First-principles data

Q: What does GGA-PBEsol give for the perovskite barium zirconium trisulfide(100) surface (14.2 Å thick film)?
A: The electron affinity is 4.80 eV.

Task: estimate the AM05 result for the (11-20) surface of Al2AsBi in P3m1 (10.7 Å film).
Answer: electron affinity 3.58 eV

Q: What does HSE06@PBE give for a two-dimensional structure of ordered In0.5Ga0.5S in R3m, no. 160 (4-layer stack) (remark: doubtful)?
A: The electron affinity is 4.01 eV.

Q: What does LDA give for a two-dimensional structure of ordered PtS0.5Se1.5 in Pm, no. 6 (2-layer stack) (remark: doubtful)?
A: The electron affinity is 5.17 eV.

Task: estimate the GGA-PBE result for the (001) surface of ScAlO3 perovskite in Pnma (5.0 Å film).
Answer: electron affinity 2.81 eV

Task: estimate the GGA-PBEsol result for the LiAgF2(11-20) surface in P6_3/mmc, no. 194 (4.4 Å thick film).
Answer: electron affinity 4.18 eV

Task: estimate the r²SCAN+D3(BJ) result for the (001) surface of Na2Be2O3 in P21/c (7.4 Å film).
Answer: electron affinity 1.22 eV

Q: What does PBE+D3(BJ) give for the monoclinic gallium sesquioxide(110) surface (9.0 Å thick film)?
A: The electron affinity is 4.95 eV.
In the lab, Ga2O3 (C2/m) shows an electron affinity of 4 eV (approximate).

Task: estimate the LDA result for the Hg3SeTe2(11-20) surface in P3m1, no. 156 (9.1 Å thick film).
Answer: electron affinity 4.67 eV

Q: What does revTPSS give for the LiBaBi(10-10) surface in P-62m, no. 189 (7.3 Å thick film)?
A: The electron affinity is 2.23 eV.

Task: estimate the r²SCAN result for the zinc-blende indium monoantimonide(110) surface in F-43m, no. 216 (6.9 Å thick film).
Answer: electron affinity 4.35 eV
When the (110) surface of InSb (F-43m) is measured, the electron affinity is 4.59 eV (single crystal, (110) face, photoelectric threshold minus gap).

Task: estimate the PBE+D3 result for the Ge2N2O(010) surface in Cmc2_1, no. 36 (8.7 Å thick film).
Answer: electron affinity 4.70 eV

Q: What does HSE06@PBE give for a sheet of alpha-GeSe in Pnma (1 layer)?
A: The electron affinity is 3.15 eV.
Experiment gives GeSe (Pnma) an electron affinity of 4.27 eV (ionisation energy less the band gap).

Q: What does r²SCAN give for the (001) surface of Ga2Al2GeO8 in C2/m (7.6 Å film)?
A: The electron affinity is 4.98 eV.

Task: estimate the GGA-PBE result for the CsRbFCl(110) surface in P4mm, no. 99 (12.6 Å thick film).
Answer: electron affinity 1.17 eV

Task: estimate the HSE06@PBE result for the ordered GeS0.2Te0.8(010) surface in Cm, no. 8 (6.2 Å thick film).
Answer: electron affinity 4.13 eV

Q: What does HSEsol give for a (100) film of PaSb2 (about 9 Å thick, with As for the outermost Sb)?
A: The electron affinity is 4.03 eV.

Task: estimate the GGA-PBE result for the In2NP(11-20) surface in P3m1, no. 156 (3.9 Å thick film).
Answer: electron affinity 3.83 eV

Task: estimate the GGA-PBE result for the (100) surface of sodium metatantalate (NaTaO3) in Cmcm, no. 63 (7.2 Å thick film).
Answer: electron affinity 3.48 eV

Q: What does SCAN give for the (010) surface of InAl2As3 in Imm2 (18.7 Å film)?
A: The electron affinity is 4.25 eV.

Q: What does r²SCAN give for the (110) surface of LiAlH4 in P-43m (11.3 Å film)?
A: The electron affinity is 3.12 eV.

Task: estimate the r²SCAN result for a two-dimensional structure of PbSnI6 in R3, no. 146 (2-layer stack).
Answer: electron affinity 5.32 eV

Q: What does r²SCAN+rVV10 give for a two-dimensional structure of molybdenum sulfoselenide (MoSeS) in C2/m, no. 12 (layer number N = 1)?
A: The electron affinity is 4.13 eV.

Task: estimate the GGA-PBEsol result for a two-dimensional structure of stannic selenide (SnSe2).
Answer: electron affinity 5.24 eV